hybrid DFT (HSE06) run on Sr3HfFe2O9 (#164), point defect V_Sr^0 (site 2 of 2), 45-atom cell, from the pure elements (remark: doubtful: it includes the strain energy of another functional's geometry) finished: formation energy = 9.0 eV
AM05 run on Li3In2 (#166) finished: formation energy = -0.3 eV/atom [expt.: formation enthalpy = -130.5 kJ/mol, or -0.2705 eV/atom (298 K, solution calorimetry in liquid tin)]
DFT (r2SCAN) run on Y5Co2Si (#69), point defect Ca_Y (5-fold site), 1 in 20 finished: density of states within about 0.4 eV of the Fermi level = 0.903 states/eV per atom
DFT (PBEsol) run on Ga5N2P3 (#8), point defect V_Ga^0 (site 4 of 5), 30-atom cell (remark: doubtful: the moment doesn't fit the electron count, so bands are partly filled on this k-mesh) finished: net spin moment of the cell = 1.751 μB, largest spin moment on one atom = 0.290 μB
SevenNet-0 (machine-learned potential) run on HfTaV2Ge2 (#99), point defect Ti_Hf, 1 in 4 finished: substitution energy = 0.2 eV
HISS run on RbScS2 (#166), (11-20) surface, 7.6 Å film finished: calculated band gap = 3.7 eV
BEEF-vdW run on Fe2Zn2OTe3 (P2221), neutral Fe vacancy, 32-atom cell, from the pure elements (remark: doubtful: it includes the strain energy of another functional's geometry) finished: formation energy = -1.2 eV
DFT (r2SCAN) run on Ag9Cu (#83), (110) surface, 4.5 Å film finished: mean distance to the nearest neighbour = 2.733 Å, distance between the film's outermost nuclei = 3.475 Å, shortest distance between two atoms = 2.656 Å